Calculated properties

Ag2In2Te3Se (C2) | HSE06 hybrid DFT | calculated E_gap: 0.9 eV
Ti3Co4Cu (R-3m) | r2SCAN meta-GGA | calculated E_gap: 0.0 eV
AlTaO4 (C2/m) | HSE06 hybrid DFT | calculated E_gap: 5.8 eV
Cd2GeS4 (I-4) | HSE06 with spin-orbit coupling | calculated E_gap: 2.8 eV
BiSbTe3 (P21/m) | HSE06 hybrid DFT | calculated E_gap: 0.7 eV
V6Fe4Mn3O24 (P-1) | r2SCAN+U | calculated E_gap: 1.4 eV
AuRbS3 (C2/c) | HSE06 hybrid DFT | calculated E_gap: 2.8 eV
delafossite CuTaN2 (R-3m) | DD-r2SCANH with spin-orbit coupling | calculated E_gap: 1.1 eV [measured: band gap 1.5 eV (delafossite, powder, diffuse reflectance)]
In2C4As2N2H16Se7 (C2/c) | r2SCAN+rVV10 | calculated E_gap: 2.5 eV
Tc2WZr (Fm-3m) | r2SCAN meta-GGA | calculated E_gap: 0.0 eV
CuLa2RbS4 (Cmcm) | an optimally tuned hybrid with spin-orbit coupling | calculated E_gap: 2.7 eV
ZnLi2SiSe4 (I-4) | r2SCANh | calculated E_gap: 3.9 eV